rhombohedral Ba3 Ca1 In4 Rh8 in No. 166; PBEsol; average volume per atom: 24.4 Å³ per atom
monoclinic Mn1 Pd4 Pt1 in No. 12; r2SCAN+rVV10 (remark: not the ground state); average volume per atom: 14.8 Å³ per atom
orthorhombic Al2 Si2 Sr3 in No. 71; PET-OMat-S (machine-learned potential); average volume per atom: 28.1 Å³ per atom [observed: volume = 26.64 Å³/atom (diffraction)]
monoclinic Mn1 S4 Ti1 in No. 10; rVV10; average volume per atom: 19.3 Å³ per atom
orthorhombic K5 Na3 O4 in No. 44; HSE06; average volume per atom: 21.9 Å³ per atom
monoclinic Ag1 Cu1 In2 Te4 in No. 6; r2SCAN; average volume per atom: 32.1 Å³ per atom
tetragonal Ag3 Pt1 Zn4 in No. 123; r2SCAN; average volume per atom: 15.2 Å³ per atom
orthorhombic Hf2 Pd4 Si4 Zr1 in No. 71; SevenNet-l3i5 (machine-learned potential); average volume per atom: 16.3 Å³ per atom
tetragonal S2 V3 in No. 139; r2SCAN+rVV10; average volume per atom: 14.6 Å³ per atom
monoclinic Bi2 In4 S7 Se1 in No. 8; PBEsol; average volume per atom: 26.0 Å³ per atom
BiSeBr in P63mc; PET-MAD-S 1.6+D3(BJ) (machine-learned potential); average volume per atom: 31.4 Å³ per atom
SrCaAg in I4mm; r2SCAN; average volume per atom: 34.1 Å³ per atom